First-principles data

* Zr5SSe9 (P3m1), on the lattice of Sn5SSe9: DFT (LDA) theoretical band gap 0.2 eV
* Au (gold) (Fm-3m): DFT (PBE) bulk modulus 130 GPa [experimental value: bulk modulus = 173 GPa (fcc, 293 K, adiabatic, from elastic moduli)]
* Al3GaO6 (R-3), R-3 configuration, 12% heteroatomic pairs: SevenNet-0+D3(BJ) (machine-learned potential) formation energy -2.8 eV/atom
* GaInPAs (Cm): PBE0@PBE theoretical smallest direct gap 1.781 eV
* GeCS4 (I-4): MACE-MPA-0 (machine-learned potential) shear modulus (Hill average) 15.59 GPa, Young's modulus (Hill average) 40.11 GPa, elastic constant C11 54.09 GPa, elastic constant C12 10.35 GPa, elastic constant C13 26.75 GPa, elastic constant C33 47.08 GPa
* TaNi3Cu3Ga (Pmmm), at 8 GPa: DFT (PBEsol) change in volume -3.694 %
* LaPbAlHfO6 (F-43m): DFT (LDA) formation energy -3.2 eV/atom
* ferroelectric orthorhombic hafnium oxide, under biaxial strain of -2.4% in the (001) plane: RPBE volume 11 Å³/atom [experimental value: unstrained HfO2 (P21/c): volume = 11.53 Å³/atom (diffraction)]
* Fe4NbSc (P-6m2): DFT (PBE) lattice constant a 4.876 Å, lattice constant c 7.925 Å, density 7.352 g/cm³, mean distance to the nearest neighbour 2.556 Å, shortest distance from Fe to its first shell of neighbours 2.405 Å, longest distance from Fe to its first shell of neighbours 2.471 Å
* Ni2PdPt3Co2 (Pmm2): DFT (PBE) density of states within about 0.2 eV of the Fermi level 1.396 states/eV per atom, spin polarisation near the Fermi level -66.79 %, largest spin moment on one atom 1.946 μB
* SnSi3O8 (C2/m): HSE06@PBE theoretical band gap 5.5 eV
* β-tungsten monoboride (Cmcm): DFT (r2SCAN) longest distance from B to its first shell of neighbours 1.866 Å
* Ti4CN3 (C2/m): MACE-MPA-0 (machine-learned potential) volume 10 Å³/atom
* PbGeSTe (R3m): revTPSS formation energy -0.3 eV/atom
* V3Ba2KO9 (P-3m1): DFT (r2SCAN) magnetic moment 0.0 μB/atom
* Al4InP2As3 (R3m), [0001] axis strained uniaxially by +2%: LAK theoretical band gap 1.3 eV
* ZrHf2Cr3N6 (Amm2), under an applied pressure of 4 GPa: rSCAN density of states within about 0.4 eV of the Fermi level 0.275 states/eV per atom, spin polarisation near the Fermi level 10.69 %, largest spin moment on one atom 2.824 μB
* cubic perovskite strontium manganite: DFT (PBEsol) (remark: not the ground state) magnetic moment 0.6 μB/atom
* Sn4Mn9Ba (I4/mcm): DFT (PBE) lattice constant a 8.808 Å, lattice constant c 12.76 Å
* PtTi3Si4 (Pm), [001] axis strained uniaxially by +2%: PET-OMat-S (machine-learned potential) volume 15 Å³/atom
* Ti2LuRbO6 (Amm2): hybrid DFT (HSE06) theoretical band gap 4.0 eV
* InY3N4 (R-3m): DFT (r2SCAN) formation energy -1.5 eV/atom
* CuPt-ordered AlInP2, [11-20] axis strained uniaxially by +1.5%: DFT (PBE) lattice constant a 4.049 Å, lattice constant c 19.83 Å, density 3.571 g/cm³, mean distance to the nearest neighbour 2.429 Å, shortest distance from In to its first shell of neighbours 2.530 Å, longest distance from In to its first shell of neighbours 2.582 Å
* In2NSe (R-3m): PET-OMat-S (machine-learned potential) shear modulus (Hill average) 37.68 GPa, Young's modulus (Hill average) 98.74 GPa, elastic constant C11 134.5 GPa, elastic constant C12 66.18 GPa, elastic constant C13 54.66 GPa, elastic constant C33 160.7 GPa